Calculated properties

GeSi3 in P-4m2 / PET-OMAD-S (machine-learned potential) (remark: without LO-TO splitting) / maximum zone-center phonon frequency (no LO-TO splitting): 482 cm-1; vs observed: Si0.75Ge0.25 (diamond-type random alloy, Fd-3m): highest zone-centre phonon 502 cm⁻¹ (film, 300 K, Raman scattering)
CdHgSe2 in R3m / PBE+D3+SOC / E_f: -0.43 eV atom⁻¹
MnRu3 in Pmmm / WC / theoretical bandgap: 0.00 eV
PtZrTiS6, sheet, on the lattice of HfZrTiS6 / LDA / electron affinity χ: 5.63 eV
Ru in Fm-3m / PBEsol / cell parameter a: 3.766 Å / mean distance between the ruthenium site and the 12 closest atoms: 2.663 Å
wurtzite SnC, +0.75% biaxial strain in the (0001) plane / optB88-vdW / volume: 17.2 A^3/atom
La2In3Sn2Pb in Pmmm / PBEsol / DOS at EF: 0.590 states/eV per atom
PbGeC2 in P-4m2, +2% uniaxial strain along [110] / PBEsol / cell parameter a: 3.474 Å / lattice constant c: 4.946 Å / crystal density: 8.457 g/cm3 / nearest-neighbor distance averaged over all atoms: 2.082 Å / shortest Pb–neighbor distance in the first coordination shell: 2.249 Å / first-shell Pb bond distance (max.): 2.249 Å
Ti2GeO in Cmmm / PBE+U / volume: 14.7 A^3/atom
Te2SiO6 in P21/c / PW91 / directionally averaged hole effective mass (harmonic mean): 1.886 m₀
Ga2TeSe, sheet, +1% biaxial strain in its plane / HSE06 / theoretical bandgap: 2.08 eV
W2GeSi3 in Amm2 / LAK (remark: doubtful) / DOS near EF (about ±0.2 eV): 0.073 states/eV per atom